DFT results

Compound & Symmetry & Case & Method & Result & observed \\
\hline
K$_3$RhAs (potassium rhodium arsenide) & #129 & wavelength: 633, thickness: 10 & PBEsol & least plasma energy over polarisations 1.79 eV; width of the clear window above the lowest plasmon 0.00 eV; reflectance at 633 nm 28 %; plasmonic quality −ε1/ε2 at 633 nm 0.00; lightness L* 62; redness a* -5 & - \\
FeB-type HfSi & Pnma & - & r²SCAN & volume 16.9 Å³ per atom & volume = 16.97 Å³/atom (diffraction) \\
Na$_{11}$Si$_6$As$_5$Te$_{22}$ & #5 & - & r²SCAN+rVV10 & density 4.55 g/cm³; energy above competing phases 40 meV/atom; cohesive energy 3.01 eV/atom & - \\
SbF$_3$ & #173 & - & r²SCAN+rVV10 & volume 16.6 Å³ per atom & SbF3 (Ama2): volume = 16.76 Å³/atom (diffraction) \\
pyrochlore Nd$_2$Zr$_2$O$_7$ & - & element: Nd & r²SCAN, harmonic & lowest optical phonon at Γ (negative if imaginary) by r2SCAN 45 cm⁻¹; highest phonon at Γ without the LO shift by r2SCAN 752 cm⁻¹; lowest phonon among the waves that double the cell (negative if imaginary) by r2SCAN 46 cm⁻¹; most imaginary phonon (negative, or 0 if there is none) by r2SCAN 0 cm⁻¹; top of the phonon spectrum by r2SCAN 762 cm⁻¹; mean phonon frequency by r2SCAN 319 cm⁻¹ & - \\
LiAg$_3$Te$_4$ (lithium silver telluride) & #62 & - & r²SCAN+rVV10 & calculated Kane energy of the transition across the least direct gap 0.87 eV & - \\
Mg$_9$AgSi$_5$ (magnesium silver silicide) & #82 & - & r²SCAN & volume 20.9 Å³ per atom & - \\
KCaP (potassium calcium phosphide) & #129 & - & r²SCAN & net moment 0.00 μB per atom & - \\
Ru$_5$B$_7$ (ruthenium boride) & #187 & - & phonons alone in r²SCAN, at 300 K & mean free path of electrons at 300 K in r2SCAN 24.4 nm & - \\
LaAgBi$_2$ intermetallic & #129 & - & linear response in PBEsol & electron-phonon coupling λ 0.37 & - \\
RbTaF6 & R-3 & - & HSE06 & calculated least direct gap 8.67 eV & - \\
KGeH$_3$ & #8 & - & r²SCAN+rVV10 & net moment 0.00 μB per atom & - \\
CdBr$_2$F$_8$ & #124 & - & a fit to the RPA's screening (on r²SCAN's bands) & inverse range of the screening 1.29 Å⁻¹ & - \\
GeCl2 & Pnma & - & HSE06 & calculated band gap 3.85 eV & - \\
Li$_2$CdSb (lithium cadmium antimonide) & #216 & - & r²SCAN & density 4.80 g/cm³; energy above competing phases 281 meV/atom; cohesive energy 1.96 eV/atom; states at Fermi level 0.68 per eV per atom & - \\
Lu4SnCN2 & P3m1 & - & PBE & density 10.43 g/cm³; energy above competing phases 52 meV/atom; cohesive energy 5.89 eV/atom; states at Fermi level 0.16 per eV per atom & - \\
MgRhH & Pmma & - & r²SCAN & phonon-limited resistivity at 300 K along the best direction 9.24 μΩ cm & - \\
GeSi & #186 & - & r²SCAN & density 3.93 g/cm³; energy above competing phases 17 meV/atom; cohesive energy 4.26 eV/atom & - \\
ThNbN3 & R3c & - & r²SCAN & energy of formation -1.59 eV per atom & - \\
MgCuP (magnesium copper phosphide) & #62 & - & HSE06 & calculated least direct gap 1.45 eV & - \\
Na4HgSb2 & R-3m & - & HSE06 & calculated least direct gap 1.48 eV & - \\
GaGeSe & #164 & - & optB86b-vdW & energy of formation -0.36 eV per atom & - \\
ferroelectric LiTaO$_3$ & #161 & - & at 0 K, r²SCAN+rVV10 & largest clamped Pockels coefficient r 24.08 pm/V; clamped n³r in the best direction 243.3 pm/V; largest clamped n³r over the permittivity along the field 7.41 pm/V & - \\
YCoBN & #129 & - & PBEsol & logarithmic mean energy of the phonons that couple 34.3 meV; product of λ and the phonons' mean square energy 227 meV² & - \\
NaAlSe2 & I4/mcm & - & r²SCAN+rVV10 & volume 22.6 Å³ per atom & NaAlSe2 (C2/c): volume = 24.88 Å³/atom (diffraction) \\
Sn$_7$S$_8$ (tin sulfide) & #225 & - & r²SCAN+rVV10 & density 4.82 g/cm³; energy above competing phases 103 meV/atom; cohesive energy 3.68 eV/atom; states at Fermi level 0.16 per eV per atom & - \\
Rb$_2$LuSi$_4$O$_{10}$F & #11 & - & r²SCAN & net moment 0.00 μB per atom & - \\
quartz-type BAsO4 & P3121 & - & PBEsol & net moment 0.00 μB per atom & - \\
BaZnH$_4$ (barium zinc hydride) & #216 & - & r²SCAN & density 3.90 g/cm³; energy above competing phases 82 meV/atom; cohesive energy 2.51 eV/atom & - \\
RbBiCl$_2$F$_2$ & #11 & - & r²SCAN+rVV10 & energy of formation -2.22 eV per atom & - \\
TlTa(BO3)2 & R-3 & window: 120 400 & PBEsol & strongest Raman line between 120 and 400 cm⁻¹ 388 cm⁻¹; scattering efficiency of the strongest Raman line between 120 and 400 cm⁻¹ 242.8 10⁻⁹ per cm and steradian; scattering efficiency of all the Raman lines between 120 and 400 cm⁻¹, longitudinal ones aside 269.9 10⁻⁹ per cm and steradian; share of the strongest Raman line between 120 and 400 cm⁻¹ in the spectrum's area 24 %; highest vibration at Γ, without the longitudinal shift 1224 cm⁻¹ & - \\
NaInAl$_2$Te$_4$ (sodium indium aluminum telluride) & #97 & - & DD-r²SCANH with spin-orbit coupling & excess of the least direct gap over the band gap by DD-r2SCANH 0.05 eV & - \\